First-principles data

Within RPBE on rescaled PBEsol geometries, the (110) surface of Rh (Fm-3m) (unreconstructed) (remark: not checked against measurements) is found to have a work function φ of 4.40 eV. Experiment gives the (110) surface of Rh (Fm-3m) a work function of 4.8 eV ((110) face). Cleavage along a (0001) plane doped with Pt at Co sites in Co (P6₃/mmc) (platinum sheet concentration 4.78/nm², equivalent to 1 in every 4 primitive planar cells, neutral supercell, split at an interlayer distance of 1.98 Å and then relaxed, Pt on the exposed face) was studied in GGA-PBEsol, where its work function φ (of the face with Pt) equals 5.31 eV. Within r2SCAN+rVV10 on rescaled PBEsol geometries, the (243) surface plane of TiN (Fm3̄m) (stepped surface vicinal to Ti-ended (111), unreconstructed, first excited edge termination in PBEsol at mid-range μ, 2-fold coordinated Ti as least-coordinated atom, stoichiometric edge) (remark: not checked against measurements; run without spin, though a magnetic state lies lower) is found to have a work function φ of 4.00 eV. Experimentally, TiN (Fm-3m) has a work function of 3.9 eV (device electrode). Within r²SCAN, the (100) surface of IrSi (Pnma) (MnP-type structure, axes b < a < c, 16.6 Å slab, with a stepped cut in a cell of 6.50 × 7.06 Å at 63°) is found to have a work function φ (the lower of its 2 distinct values) of 4.66 eV and a work function φ (the higher of its 2 distinct values) of 5.09 eV.